## tetragonal cadmium gallium selenide (CdGa2Se4) (space group No. 111)
DFT-HSE06 results
theoretical direct band gap: 1.962 eV
expt.: CdGa2Se4 (thiogallate, I-4): smallest direct gap 2.32 eV (300 K, allowed transition, optical)

## orthorhombic MoTiSi2 (space group No. 25)
DFT-PBEsol results
volume per atom: 14.3 A^3/atom

## rhombohedral InCsBr2 (space group No. 166), +0.75% (0001) biaxial strain
BLYP results
energy relative to the unstrained structure: 0.261 meV atom⁻¹
avg. in-plane stress (+ = tension): 0.119 GPa

## tetragonal AuAg3Cs6I2 (space group No. 107)
DFT-r2SCAN results
volume per atom: 45.0 A^3/atom

## tetragonal BiInScO2 (space group No. 107), -2.4% (001) biaxial strain
rMS-RPBEl results
density of states N(E) averaged over approximately EF ± 0.2 eV: 0.204 states/eV per atom
energy relative to the unstrained structure: 13.47 meV atom⁻¹
avg. in-plane stress (+ = tension): -4.736 GPa

## rhombohedral NbMgI4 (space group No. 166), at the lattice parameters of MgVI4
r2SCAN+D3(BJ) results
remark: doubtful: a missing or small moment may come from starting with too little spin, or none
density of states N(E) averaged over approximately EF ± 0.2 eV: 0.572 states/eV per atom

## In2GaAl2N5 (space group I-4m2)
DFT-r2SCAN results
ρ_calc: 5.611 g/cm3
mean nearest-neighbor separation: 1.975 Å
unit-cell edge length a: 3.276 Å
c lattice constant: 23.35 Å
N-site bond length averaged over the 4 nearest neighbours: 2.016 Å

## orthorhombic AgV5 (space group No. 65)
PET-MAD-S 1.6 (machine-learned potential) results
volume per atom: 14.0 A^3/atom

## cubic InVF3 (space group No. 221)
DFT-HSE06 results
unit-cell edge length a: 4.207 Å
ρ_calc: 4.966 g/cm3
mean nearest-neighbor separation: 2.278 Å
d_min(F–first shell): 2.104 Å
d_max from F to its first coordination shell: 2.104 Å

## tetragonal GaCo4Fe3 (space group No. 123)
DFT-HSE06 results
volume per atom: 11.7 A^3/atom

## hexagonal cadmium selenide
DFT-PBEsol results
volume per atom: 28.3 A^3/atom
expt.: volume 28.05 Å³/atom (diffraction)

## rhombohedral Zn2HgCdS4 (space group No. 160)
DFT-HSE06 results
volume per atom: 22.8 A^3/atom